{"formula": "BaMnO2", "sg": "P3121", "xc": "HSE06", "D_calc [g/cc]": 5.258, "average nearest-neighbour interatomic distance [angstrom]": 2.162, "lattice parameter a [angstrom]": 5.957, "c-axis lattice parameter [angstrom]": 6.913, "Mn-site bond length averaged over the 4 nearest neighbours [angstrom]": 2.036}
{"formula": "Rb2PtBrCl2I", "sg": "Amm2", "xc": "HSE06", "D_calc [g/cc]": 4.093, "average nearest-neighbour interatomic distance [angstrom]": 2.691, "lattice parameter a [angstrom]": 4.636, "length of lattice vector b [angstrom]": 11.45, "c-axis lattice parameter [angstrom]": 9.840, "Pt-site bond length averaged over the 4 nearest neighbours [angstrom]": 2.421}
{"formula": "TiWSi₄", "sg": "P4/nmm", "xc": "r²SCAN", "D_calc [g/cc]": 6.938, "average nearest-neighbour interatomic distance [angstrom]": 2.607, "lattice parameter a [angstrom]": 3.197, "c-axis lattice parameter [angstrom]": 16.11, "Ti-site bond length averaged over the 10 nearest neighbours [angstrom]": 2.673}
{"formula": "Mg2Cd5S5Se2", "sg": "R3m", "xc": "r²SCAN", "D_calc [g/cc]": 5.422, "average nearest-neighbour interatomic distance [angstrom]": 2.712, "lattice parameter a [angstrom]": 3.857, "c-axis lattice parameter [angstrom]": 66.24, "Cd-site bond length averaged over the 6 nearest neighbours [angstrom]": 2.744}
{"formula": "AuGaTe₂", "sg": "I4̄2d", "xc": "r²SCAN", "D_calc [g/cc]": 7.213, "average nearest-neighbour interatomic distance [angstrom]": 2.675, "lattice parameter a [angstrom]": 6.256, "c-axis lattice parameter [angstrom]": 12.28, "Au-site bond length averaged over the 4 nearest neighbours [angstrom]": 2.727}
{"formula": "Hf₃SnO₈", "sg": "Cmmm", "xc": "r²SCAN", "D_calc [g/cc]": 10.01, "average nearest-neighbour interatomic distance [angstrom]": 2.186, "lattice parameter a [angstrom]": 7.197, "length of lattice vector b [angstrom]": 10.13, "c-axis lattice parameter [angstrom]": 3.561, "Sn-site bond length averaged over the 8 nearest neighbours [angstrom]": 2.188}
{"formula": "Nb₆C₅P", "sg": "P3̄1m", "xc": "r²SCAN", "D_calc [g/cc]": 7.463, "average nearest-neighbour interatomic distance [angstrom]": 2.250, "lattice parameter a [angstrom]": 5.515, "c-axis lattice parameter [angstrom]": 5.479, "P-site bond length averaged over the 6 nearest neighbours [angstrom]": 2.425}
{"formula": "SnMo₃SSe₇", "sg": "Pm", "xc": "r2SCAN+D3(BJ)", "D_calc [g/cc]": 6.348, "average nearest-neighbour interatomic distance [angstrom]": 2.525, "lattice parameter a [angstrom]": 6.074, "length of lattice vector b [angstrom]": 3.350, "c-axis lattice parameter [angstrom]": 12.75, "angle β between the conventional lattice vectors a and c [degrees]": 90.00}
{"formula": "YAu4Mg2", "sg": "I4/mmm", "xc": "r²SCAN", "D_calc [g/cc]": 11.43, "average nearest-neighbour interatomic distance [angstrom]": 2.812, "lattice parameter a [angstrom]": 6.958, "c-axis lattice parameter [angstrom]": 5.554, "Mg-site bond length averaged over the 10 nearest neighbours [angstrom]": 2.848}
{"formula": "ZrTa3Al2", "sg": "Fmm2", "xc": "r²SCAN", "D_calc [g/cc]": 10.64, "average nearest-neighbour interatomic distance [angstrom]": 2.699, "lattice parameter a [angstrom]": 5.179, "length of lattice vector b [angstrom]": 9.186, "c-axis lattice parameter [angstrom]": 9.030, "Al-site bond length averaged over the 10 nearest neighbours [angstrom]": 2.725}
{"formula": "Ba₂MgSO₆", "sg": "Fm3̄m", "xc": "PBEsol", "D_calc [g/cc]": 6.046, "average nearest-neighbour interatomic distance [angstrom]": 1.969, "lattice parameter a [angstrom]": 7.770, "Ba-site bond length averaged over the 12 nearest neighbours [angstrom]": 2.757}
{"formula": "silicon diselenide", "sg": "C2", "experiment": "SiSe2 (phase not stated): density = 3.665 g/cm³", "xc": "PBEsol", "D_calc [g/cc]": 3.224, "average nearest-neighbour interatomic distance [angstrom]": 2.283, "lattice parameter a [angstrom]": 8.852, "length of lattice vector b [angstrom]": 15.80, "c-axis lattice parameter [angstrom]": 6.028, "angle β between the conventional lattice vectors a and c [degrees]": 114.6}
{"formula": "InAl₂Ga₂Sb₃As₂", "sg": "Cm", "xc": "r²SCAN", "D_calc [g/cc]": 4.968, "average nearest-neighbour interatomic distance [angstrom]": 2.559, "lattice parameter a [angstrom]": 22.29, "length of lattice vector b [angstrom]": 4.269, "c-axis lattice parameter [angstrom]": 6.006, "angle β between the conventional lattice vectors a and c [degrees]": 105.6}
{"formula": "Co6SiSb", "sg": "P4/mmm", "xc": "PBEsol", "D_calc [g/cc]": 9.409, "average nearest-neighbour interatomic distance [angstrom]": 2.433, "lattice parameter a [angstrom]": 3.556, "c-axis lattice parameter [angstrom]": 7.028, "Co-site bond length averaged over the 12 nearest neighbours [angstrom]": 2.506}
{"formula": "B₄N₃Sb", "sg": "Amm2", "xc": "r²SCAN", "D_calc [g/cc]": 3.902, "average nearest-neighbour interatomic distance [angstrom]": 1.543, "lattice parameter a [angstrom]": 2.640, "length of lattice vector b [angstrom]": 7.632, "c-axis lattice parameter [angstrom]": 8.746, "Sb-site bond length averaged over the 4 nearest neighbours [angstrom]": 2.380}
{"formula": "ordered Hg₀.₄Cd₀.₆S", "sg": "R3m", "xc": "r²SCAN", "D_calc [g/cc]": 5.792, "average nearest-neighbour interatomic distance [angstrom]": 2.554, "lattice parameter a [angstrom]": 4.181, "c-axis lattice parameter [angstrom]": 51.07, "S-site bond length averaged over the 4 nearest neighbours [angstrom]": 2.558}
{"formula": "Na₂MgCuF₆", "sg": "R3", "xc": "r²SCAN", "D_calc [g/cc]": 3.516, "average nearest-neighbour interatomic distance [angstrom]": 2.034, "lattice parameter a [angstrom]": 5.335, "c-axis lattice parameter [angstrom]": 28.49, "Cu-site bond length averaged over the 6 nearest neighbours [angstrom]": 2.038}
{"formula": "TaPdAg", "sg": "I4mm", "xc": "r²SCAN", "D_calc [g/cc]": 13.32, "average nearest-neighbour interatomic distance [angstrom]": 2.767, "lattice parameter a [angstrom]": 3.375, "c-axis lattice parameter [angstrom]": 8.648, "Ta-site bond length averaged over the 10 nearest neighbours [angstrom]": 2.810}
{"formula": "carbon dioxide", "sg": "Fm3̄m", "experiment": "CO2 (solid, Pa-3): density = 1564 kg/m³ (194.75 K, solid at sublimation point)", "xc": "r2SCAN+rVV10", "D_calc [g/cc]": 3.321, "average nearest-neighbour interatomic distance [angstrom]": 1.926, "lattice parameter a [angstrom]": 4.448, "smallest separation between any carbon atom and another atom [angstrom]": 1.926}
{"formula": "SrLa₂Te₂F₄", "sg": "I4/mmm", "xc": "PBEsol", "D_calc [g/cc]": 6.279, "average nearest-neighbour interatomic distance [angstrom]": 2.689, "lattice parameter a [angstrom]": 4.188, "c-axis lattice parameter [angstrom]": 21.00, "Te-site bond length averaged over the 9 nearest neighbours [angstrom]": 3.356}
{"formula": "In₄S₄SeTe", "sg": "C2/m", "xc": "PBEsol", "D_calc [g/cc]": 5.794, "average nearest-neighbour interatomic distance [angstrom]": 2.693, "lattice parameter a [angstrom]": 10.95, "length of lattice vector b [angstrom]": 4.383, "c-axis lattice parameter [angstrom]": 10.86, "angle β between the conventional lattice vectors a and c [degrees]": 119.1}
{"formula": "Ba₂AlPbS₆", "sg": "P4/mmm", "xc": "r²SCAN", "D_calc [g/cc]": 4.608, "average nearest-neighbour interatomic distance [angstrom]": 2.627, "lattice parameter a [angstrom]": 5.032, "c-axis lattice parameter [angstrom]": 9.980, "Al-site bond length averaged over the 2 nearest neighbours [angstrom]": 2.267}
{"formula": "Cs₂KRbS₆", "sg": "Cm", "xc": "r²SCAN", "D_calc [g/cc]": 3.035, "average nearest-neighbour interatomic distance [angstrom]": 2.590, "lattice parameter a [angstrom]": 10.32, "length of lattice vector b [angstrom]": 7.791, "c-axis lattice parameter [angstrom]": 7.928, "angle β between the conventional lattice vectors a and c [degrees]": 90.42}
{"formula": "paraelectric lithium niobate", "sg": "R3̄c", "experiment": "a = 5.138, c = 13.499 Å (diffraction); LiNbO3 (R3c): density = 4.64 g/cm³ (298 K)", "xc": "PBEsol", "D_calc [g/cc]": 4.641, "average nearest-neighbour interatomic distance [angstrom]": 1.970, "lattice parameter a [angstrom]": 5.182, "c-axis lattice parameter [angstrom]": 13.65, "Nb-site bond length averaged over the 6 nearest neighbours [angstrom]": 1.980}
{"formula": "WPt₄Ir₃", "sg": "I4/mmm", "xc": "r²SCAN", "D_calc [g/cc]": 21.47, "average nearest-neighbour interatomic distance [angstrom]": 2.729, "lattice parameter a [angstrom]": 3.898, "c-axis lattice parameter [angstrom]": 15.69, "Ir-site bond length averaged over the 12 nearest neighbours [angstrom]": 2.772}
{"formula": "RbLuS₂", "sg": "P6₃/mmc", "xc": "PBEsol", "D_calc [g/cc]": 5.331, "average nearest-neighbour interatomic distance [angstrom]": 2.831, "lattice parameter a [angstrom]": 3.933, "c-axis lattice parameter [angstrom]": 15.10, "Lu-site bond length averaged over the 6 nearest neighbours [angstrom]": 2.690}
{"formula": "Hf₄WIn₃", "sg": "P4/mmm", "xc": "PBEsol", "D_calc [g/cc]": 12.64, "average nearest-neighbour interatomic distance [angstrom]": 2.949, "lattice parameter a [angstrom]": 3.308, "c-axis lattice parameter [angstrom]": 14.92, "d_avg (Hf site to first-shell neighbours) [angstrom]": 3.099}
{"formula": "Sr₃VN₃", "sg": "Cmcm", "xc": "HSE06", "D_calc [g/cc]": 4.536, "average nearest-neighbour interatomic distance [angstrom]": 2.145, "lattice parameter a [angstrom]": 8.880, "length of lattice vector b [angstrom]": 10.85, "c-axis lattice parameter [angstrom]": 5.406, "V-site bond length averaged over the 3 nearest neighbours [angstrom]": 1.807}
{"formula": "In₂Sb₅", "sg": "R3̄m", "xc": "PBEsol", "D_calc [g/cc]": 7.582, "average nearest-neighbour interatomic distance [angstrom]": 3.131, "lattice parameter a [angstrom]": 5.247, "c-axis lattice parameter [angstrom]": 23.10, "d_avg (Sb site to first-shell neighbours) [angstrom]": 3.330}
{"formula": "LiGeP", "sg": "R3m", "xc": "r²SCAN", "D_calc [g/cc]": 3.237, "average nearest-neighbour interatomic distance [angstrom]": 2.501, "lattice parameter a [angstrom]": 3.579, "c-axis lattice parameter [angstrom]": 15.33, "Li-site bond length averaged over the 14 nearest neighbours [angstrom]": 3.205}
{"formula": "Be₄CdS₅", "sg": "P3m1", "xc": "HSE06", "D_calc [g/cc]": 3.167, "average nearest-neighbour interatomic distance [angstrom]": 2.131, "lattice parameter a [angstrom]": 3.536, "c-axis lattice parameter [angstrom]": 29.90, "S-site bond length averaged over the 4 nearest neighbours [angstrom]": 2.202}
{"formula": "TaS2", "sg": "Pa-3", "experiment": "TaS2 (trigonal): density = 7.16 g/cm³ (powder, x-ray diffraction)", "xc": "r2SCAN+D3(BJ)", "D_calc [g/cc]": 7.401, "average nearest-neighbour interatomic distance [angstrom]": 2.473, "lattice parameter a [angstrom]": 6.036, "smallest separation between any tantalum atom and another atom [angstrom]": 2.473}